{"compound": "Ge-II", "experiment": "Ge (Fd-3m): volume 22.63 Å³/atom (298 K, diffraction)", "method": "DFT (LDA)", "V/N [A^3/atom]": 18}